DFT results

* Si5GeN8 in Cc: GGA-PBEsol formation energy -1.09 eV per atom
* GeSc2Se2Te2 in #44: revTPSS (remark: doubtful: it includes the strain energy of another functional's geometry) formation energy -1.04 eV per atom
* TiSnSe4 in #164: DFT-LDA formation energy -0.71 eV per atom
* BiSb3Se3Te3 in #6: PET-MAD-S 1.6+D3(BJ) (machine-learned potential) formation energy -0.27 eV per atom
* cubic gallium mononitride: PET-OMat-S (machine-learned potential) formation energy -0.52 eV per atom; vs experimental value: GaN (P63mc): formation enthalpy -37.7 kcal/mol (standard heat of formation extracted from N2 equilibrium pressure curve, equilibrium N2 pressure)
* Ta2NbWMo2 in #35: PET-OMat-S (machine-learned potential) formation energy -0.07 eV per atom
* ordered Sn0.25Ge0.75Te0.125S0.125Se0.75 in #8: r²SCAN+rVV10 (remark: doubtful: it includes the strain energy of another functional's geometry) formation energy -0.23 eV per atom
* scheelite-type barium tungsten oxide: revPBE (remark: doubtful: it includes the strain energy of another functional's geometry) formation energy -2.51 eV per atom; vs experimental value: formation enthalpy -402 kcal/mol (298 K)
* B2 ScRu in Pm-3m: GGA-PBEsol formation energy -0.49 eV per atom; vs experimental value: formation enthalpy -89 kJ/mol (powder, direct synthesis calorimetry)
* BaTiTe3 in P63/mmc: DFT-LDA (remark: doubtful: it includes the strain energy of another functional's geometry) formation energy -1.06 eV per atom
* NiPt3GeSi3 in Pm: GGA-PBE formation energy -0.57 eV per atom
* niobium(IV) selenide (NbSe2) in #194, nanosheet, 1-layer: DFT-LDA (remark: doubtful: it includes the strain energy of another functional's geometry) formation energy -0.79 eV per atom
* CuSnO2 in #99: GGA-PBE (remark: doubtful: it includes the strain energy of another functional's geometry) formation energy -0.77 eV per atom
* Si5Ge4Sn in R3m: AM05 (remark: doubtful: it includes the strain energy of another functional's geometry) formation energy 0.06 eV per atom
* CrNbS4 in #8, nanosheet, 1-layer: PET-OMat-S (machine-learned potential) (remark: doubtful: it includes the strain energy of another functional's geometry) formation energy -0.83 eV per atom
* chalcopyrite CGSe: SevenNet-l3i5 (machine-learned potential) formation energy -0.48 eV per atom; vs experimental value: formation enthalpy -316.6 kJ/mol